Relaxed structures from a DFT study of Be on Sn's site in SnO2 (P42/mnm); Be relaxed off the site

They can include metastable forms, forms that only their symmetry keeps from distorting, and reference structures, such as a clean host or a free molecule. Many lattices were held, and may come from another functional.

A supercell with the defect (1 Be, 48 O and 23 Sn atoms, charge -2), relaxed in r2SCAN:
72
Lattice="9.5296 0 0 0 9.5296 0 0 0 9.6208" pbc="T T T"
O 1.359 1.484 0
O 6.183 1.482 0
O 3.296 3.281 0
O 8.048 3.359 0
Sn 0 4.794 0
Sn 4.741 4.755 0
O 1.492 6.182 0
O 6.188 6.181 0
O 3.36 8.031 0
O 8.032 8.062 0
Sn 4.76 9.521 0
O 8.688 0.987 1.462
O 3.819 0.92 1.604
Sn 2.337 2.351 1.59
Sn 7.177 2.359 1.593
O 0.913 3.839 1.603
O 5.685 3.812 1.61
O 3.814 5.681 1.611
O 8.606 5.683 1.62
Sn 2.348 7.187 1.604
Sn 7.175 7.183 1.562
O 5.677 8.618 1.611
O 0.988 8.607 1.662
Sn 0.019 9.512 3.123
O 6.241 1.437 3.2
O 1.444 1.486 3.224
O 3.306 3.3 3.194
O 8.072 3.307 3.211
Sn 0.002 4.766 3.207
Sn 4.769 4.768 3.199
O 1.484 6.178 3.225
O 6.234 6.23 3.192
O 3.363 8.032 3.232
O 8.044 8.1 3.206
Sn 4.76 9.525 3.205
O 3.848 0.937 4.81
O 8.628 0.907 4.81
Sn 2.385 2.395 4.81
Sn 7.171 2.354 4.81
O 0.91 3.833 4.811
O 5.697 3.821 4.811
O 3.847 5.676 4.811
O 8.601 5.697 4.81
Sn 2.37 7.155 4.811
Sn 7.146 7.161 4.81
O 0.922 8.608 4.81
O 5.701 8.624 4.811
O 6.241 1.437 6.421
O 1.444 1.486 6.397
O 3.305 3.3 6.426
O 8.072 3.307 6.41
Sn 0.002 4.766 6.414
Sn 4.769 4.768 6.422
O 1.484 6.178 6.396
O 6.233 6.23 6.429
O 3.362 8.033 6.39
O 8.043 8.1 6.415
Sn 4.76 9.525 6.416
Sn 0.019 9.512 6.497
O 3.819 0.92 8.017
Sn 2.337 2.351 8.03
Sn 7.176 2.36 8.028
O 0.913 3.839 8.018
O 5.685 3.813 8.011
O 3.814 5.682 8.011
O 8.606 5.683 8.001
Sn 2.348 7.187 8.018
O 0.987 8.608 7.96
O 5.676 8.618 8.01
Sn 7.175 7.183 8.059
O 8.688 0.988 8.158
Be 9.443 0.77 9.619

A supercell with the defect (1 Be, 128 O and 63 Sn atoms, charge -2), relaxed in r2SCAN:
192
Lattice="-9.5296 -9.5296 0 9.5296 -9.5296 0 0 -9.5296 12.8278" pbc="T T T"
Be -0.086 -18.272 0
O 1.357 -17.553 0
O -1.492 -15.68 0
Sn -4.777 -14.28 0
Sn -0.005 -14.273 0
O -3.304 -12.826 0
O 1.446 -12.816 0
O -6.151 -11.039 0
O -1.454 -10.981 0
O 3.291 -10.974 0
O 8.02 -10.994 0
Sn -4.776 -9.537 0
Sn -0.001 -9.527 0
Sn 4.769 -9.526 0
O -3.308 -8.079 0
O 1.457 -8.079 0
O 6.176 -8.032 0
O -6.231 -6.24 0
O -1.456 -6.229 0
O 3.304 -6.223 0
Sn -4.783 -4.784 0
Sn 0.002 -4.751 0
O -3.351 -3.357 0
O 1.502 -3.367 0
O -0.849 -18.055 1.446
Sn -2.361 -16.685 1.589
Sn 2.342 -16.702 1.588
O -3.839 -15.216 1.607
O 0.926 -15.187 1.605
O -5.697 -13.36 1.609
O 3.812 -13.38 1.606
O -0.92 -13.341 1.61
Sn -7.183 -11.873 1.596
Sn -2.386 -11.902 1.609
Sn 2.381 -11.905 1.607
Sn 7.17 -11.886 1.554
O 5.646 -10.463 1.609
O -8.537 -10.449 1.628
O -3.816 -10.431 1.608
O 0.919 -10.45 1.614
O -5.697 -8.607 1.603
O -0.925 -8.607 1.614
O 3.823 -8.602 1.606
Sn -2.384 -7.149 1.605
Sn 2.38 -7.144 1.605
O -3.855 -5.713 1.609
O 0.91 -5.719 1.603
O -0.93 -3.869 1.615
Sn 0.008 -19.07 3.062
O -3.297 -17.61 3.191
O 1.439 -17.57 3.211
O 3.304 -15.751 3.193
O -1.464 -15.731 3.202
Sn -4.772 -14.283 3.202
Sn -0.003 -14.285 3.208
Sn 4.764 -14.292 3.2
O -8.042 -12.886 3.22
O -3.304 -12.827 3.218
O 1.447 -12.822 3.216
O 6.223 -12.834 3.18
O -6.161 -11.026 3.226
O -1.456 -10.981 3.221
O 3.294 -10.978 3.217
O 8.04 -10.959 3.188
Sn -4.769 -9.532 3.208
Sn -0.001 -9.527 3.23
Sn 4.761 -9.526 3.202
O -3.305 -8.078 3.215
O 1.456 -8.075 3.218
O -1.455 -6.234 3.217
O 3.302 -6.222 3.215
Sn 0.005 -4.77 3.204
O -0.915 -18.138 4.742
O 0.924 -19.982 4.772
O 3.842 -18.127 4.812
Sn -2.37 -16.684 4.793
Sn 2.38 -16.668 4.796
O -3.837 -15.223 4.805
O 0.925 -15.203 4.814
O 5.691 -15.222 4.81
O -5.686 -13.371 4.823
O -0.927 -13.359 4.817
O 3.839 -13.368 4.81
O 8.6 -13.37 4.805
Sn -7.154 -11.904 4.796
Sn -2.383 -11.903 4.827
Sn 2.378 -11.908 4.82
Sn 7.145 -11.905 4.779
O 5.677 -10.455 4.808
O -3.825 -10.438 4.822
O 0.92 -10.449 4.84
O -0.923 -8.608 4.844
O 3.84 -8.598 4.81
Sn -2.381 -7.152 4.819
Sn 2.379 -7.146 4.819
O 0.912 -5.704 4.819
O -1.461 -20.514 6.391
Sn 0.001 -19.059 6.354
Sn 4.762 -19.056 6.416
O -3.305 -17.601 6.4
O 1.458 -17.597 6.4
O 6.224 -17.601 6.427
O -6.221 -15.75 6.42
O -1.458 -15.752 6.404
O 3.308 -15.751 6.407
O 8.072 -15.752 6.423
Sn -4.759 -14.295 6.413
Sn -0.005 -14.288 6.417
Sn 4.771 -14.295 6.415
Sn 9.525 -14.288 6.411
O -8.073 -12.837 6.408
O -3.304 -12.834 6.429
O 1.457 -12.837 6.42
O 6.225 -12.834 6.398
O -6.222 -10.984 6.41
O -1.461 -10.984 6.437
O 3.308 -10.984 6.418
Sn 4.763 -9.527 6.412
O 1.459 -8.068 6.428
Sn 0.002 -9.529 6.474
O -0.928 -22.889 8.011
Sn -2.383 -21.433 8.001
Sn 2.378 -21.437 8.008
O -3.825 -19.968 8.006
O 0.92 -19.979 7.988
O -5.687 -18.127 8.015
O -0.922 -18.138 7.983
O 3.84 -18.128 8.018
Sn -7.149 -16.668 8.032
Sn -2.381 -16.682 8.009
Sn 2.379 -16.676 8.009
Sn 7.159 -16.684 8.035
O -8.604 -15.203 8.014
O -3.839 -15.221 8.018
O 0.912 -15.234 8.008
O 5.693 -15.223 8.022
O -5.69 -13.368 8.018
O -0.93 -13.37 8.023
O 3.843 -13.371 8.005
Sn -2.384 -11.905 8.049
Sn 2.376 -11.904 8.032
O -3.852 -10.455 8.02
O 0.924 -10.452 8.056
O -0.915 -8.608 8.086
Sn -0.003 -23.814 9.62
O -3.305 -22.357 9.61
O 1.447 -22.351 9.612
O -1.456 -20.51 9.607
O 3.294 -20.508 9.611
Sn -4.769 -19.061 9.62
Sn -0.001 -19.057 9.597
Sn 4.761 -19.056 9.626
O -8.091 -17.569 9.617
O -3.305 -17.608 9.612
O 1.455 -17.604 9.61
O 6.233 -17.609 9.637
O -6.226 -15.75 9.635
O -1.455 -15.764 9.611
O 3.302 -15.752 9.613
O 8.066 -15.731 9.626
Sn -4.765 -14.291 9.627
Sn 0.006 -14.3 9.624
Sn 4.758 -14.283 9.626
O 1.488 -12.886 9.607
O -3.307 -12.834 9.647
O -1.489 -10.959 9.64
O 3.369 -11.026 9.602
Sn 0.009 -9.54 9.766
O 0.927 -24.716 11.223
O -0.921 -22.87 11.217
O 3.812 -22.91 11.221
Sn -2.386 -21.431 11.219
Sn 2.381 -21.435 11.221
O -3.816 -19.96 11.22
O 0.919 -19.98 11.214
O 5.647 -19.992 11.219
O -5.697 -18.136 11.225
O -0.925 -18.136 11.214
O 3.823 -18.131 11.222
Sn -7.188 -16.702 11.24
Sn -2.384 -16.678 11.223
Sn 2.38 -16.674 11.223
Sn 7.168 -16.685 11.239
O -3.855 -15.243 11.218
O 0.91 -15.248 11.225
O 5.691 -15.215 11.221
O -0.93 -13.398 11.213
O 3.832 -13.36 11.219
Sn 2.346 -11.873 11.232
O 0.993 -10.448 11.2
Sn -2.359 -11.886 11.274
O 8.681 -18.054 11.381

A supercell with the defect (1 Be, 48 O and 23 Sn atoms, charge -2), relaxed in HSE06:
72
Lattice="9.5124 0 0 0 9.5124 0 0 0 9.5805" pbc="T T T"
Sn 4.746 -0.001 0
O 1.353 1.501 0
O 6.169 1.487 0
O 3.285 3.283 0
O 8.03 3.359 0
Sn 4.726 4.755 0
Sn 9.508 4.795 0
O 1.483 6.182 0
O 6.167 6.174 0
O 3.346 8.026 0
O 8 8.042 0
O 8.669 1.002 1.459
O 3.808 0.926 1.597
Sn 2.33 2.358 1.585
Sn 7.157 2.365 1.587
O 0.907 3.843 1.596
O 5.668 3.815 1.603
O 3.803 5.677 1.605
O 8.586 5.678 1.613
Sn 2.339 7.181 1.598
Sn 7.153 7.174 1.556
O 5.658 8.611 1.604
O 0.987 8.594 1.671
Sn 0.015 9.502 3.11
Sn 4.746 0.003 3.192
O 6.225 1.444 3.186
O 1.438 1.493 3.209
O 3.294 3.302 3.183
O 8.051 3.309 3.199
Sn 4.755 4.768 3.186
Sn 9.51 4.766 3.194
O 1.478 6.174 3.213
O 6.218 6.227 3.18
O 3.353 8.025 3.22
O 8.022 8.093 3.191
O 3.837 0.941 4.79
O 8.608 0.912 4.79
Sn 2.375 2.399 4.79
Sn 7.154 2.358 4.79
O 0.902 3.834 4.79
O 5.682 3.823 4.79
O 3.838 5.672 4.79
O 8.582 5.695 4.79
Sn 2.36 7.151 4.79
Sn 7.13 7.158 4.79
O 0.915 8.6 4.79
O 5.686 8.618 4.79
Sn 4.746 0.003 6.388
O 6.225 1.444 6.394
O 1.438 1.493 6.371
O 3.294 3.302 6.397
O 8.052 3.309 6.382
Sn 4.755 4.768 6.394
Sn 9.51 4.766 6.386
O 1.478 6.174 6.368
O 6.218 6.228 6.4
O 3.352 8.025 6.361
O 8.022 8.093 6.39
Sn 0.015 9.502 6.47
O 0.986 8.594 7.91
O 3.808 0.926 7.983
Sn 2.33 2.358 7.995
Sn 7.157 2.366 7.994
O 0.908 3.843 7.984
O 5.668 3.815 7.977
O 3.803 5.677 7.976
O 8.586 5.678 7.967
Sn 2.339 7.182 7.983
Sn 7.153 7.174 8.024
O 5.658 8.611 7.976
O 8.668 1.002 8.121
Be 9.417 0.808 9.579

A supercell with the defect (1 Be, 48 O and 23 Sn atoms, charge -2), relaxed in PBEsol:
72
Lattice="9.5435 0 0 0 9.5435 0 0 0 9.6478" pbc="T T T"
Sn 4.762 0.002 0
O 1.358 1.486 -0.001
O 6.188 1.496 0
O 3.292 3.292 0
O 8.051 3.374 0
Sn 4.742 4.771 0
Sn 9.539 4.808 0
O 1.493 6.201 0
O 6.195 6.202 0
O 3.36 8.049 0
O 8.046 8.091 0
O 8.698 0.984 1.461
O 3.821 0.928 1.608
Sn 2.333 2.36 1.593
Sn 7.19 2.366 1.596
O 5.689 3.827 1.613
O 0.908 3.855 1.607
O 3.813 5.699 1.615
O 8.616 5.7 1.623
Sn 2.34 7.214 1.608
Sn 7.181 7.203 1.564
O 0.972 8.646 1.636
O 5.68 8.643 1.615
Sn 0.015 9.532 3.131
Sn 4.762 0.006 3.214
O 6.249 1.449 3.208
O 1.442 1.498 3.234
O 3.303 3.312 3.201
O 8.08 3.317 3.22
Sn 4.772 4.783 3.206
Sn 9.54 4.783 3.216
O 1.479 6.204 3.232
O 6.24 6.25 3.199
O 3.357 8.055 3.239
O 8.05 8.117 3.214
O 3.851 0.947 4.823
O 8.638 0.913 4.823
Sn 2.386 2.411 4.824
Sn 7.178 2.366 4.824
O 5.7 3.838 4.824
O 0.908 3.853 4.824
O 3.849 5.692 4.824
O 8.609 5.711 4.824
Sn 2.369 7.175 4.824
Sn 7.15 7.178 4.824
O 0.916 8.631 4.824
O 5.701 8.646 4.824
Sn 4.762 0.006 6.434
O 6.249 1.449 6.439
O 1.442 1.498 6.414
O 3.303 3.312 6.447
O 8.08 3.317 6.428
Sn 4.771 4.784 6.442
Sn 9.54 4.783 6.432
O 1.478 6.206 6.417
O 6.24 6.251 6.449
O 3.355 8.056 6.41
O 8.049 8.117 6.433
Sn 0.014 9.533 6.516
O 3.821 0.928 8.039
O 5.688 3.827 8.035
O 0.908 3.855 8.04
O 3.813 5.7 8.033
O 8.617 5.701 8.025
Sn 2.339 7.215 8.041
O 0.97 8.647 8.013
O 5.679 8.642 8.033
Sn 2.333 2.361 8.055
Sn 7.189 2.367 8.051
Sn 7.18 7.203 8.083
O 8.698 0.984 8.185
Be 9.466 0.718 9.646
